First-principles data

Calculations on HfSnO4 [Pmma] (-3% biaxial strain in the (100) plane) with PBEsol yield an atomic volume of 19.5 Å3/atom.
Calculations on Ge5Si [P3m1] with GFN1-xTB (tight binding) yield an atomic volume of 23.9 Å3/atom.
With PET-MAD-S 1.6 (machine-learned potential), we obtain for CoCuSn2 [P-6m2] an atomic volume of 17.6 Å3/atom.
With rev-vdW-DF2, we obtain for NiFeSeTe [Pmm2] an atomic volume of 19.5 Å3/atom.
Calculations on SnGe5 [P3m1] with PBE yield an atomic volume of 26.0 Å3/atom.
With PET-OMat-S (machine-learned potential), we obtain for BiAlPAs [Cc] an atomic volume of 25.8 Å3/atom.
With CHGNet 0.3.0 (machine-learned potential), we obtain for Cd4P6ICl [C2] (-0.8% biaxial strain in the (010) plane) an atomic volume of 24.1 Å3/atom.
Calculations on Ti2CuAl3 [Cm] (biaxially strained by +1.5% in the (010) plane) with r²SCAN yield an atomic volume of 15.3 Å3/atom.
Calculations on Sc2RuBiO6 [R3] (+1.5% biaxial strain in the (0001) plane) with PBE yield an atomic volume of 12.9 Å3/atom.
Calculations on Ag3Al5 [P4/mmm] (biaxially strained by +3% in the (001) plane) with EAM (force field) yield an atomic volume of 17.1 Å3/atom.
Calculations on SnWO5 [I4mm] with PBEsol+U yield an atomic volume of 18.9 Å3/atom.
Calculations on HfO2 [Pca21] (-1.5% biaxial strain in the (001) plane) with PBEsol yield an atomic volume of 10.7 Å3/atom. In the lab, unstrained HfO2 (P21/c) shows a volume of 11.53 Å³/atom (diffraction).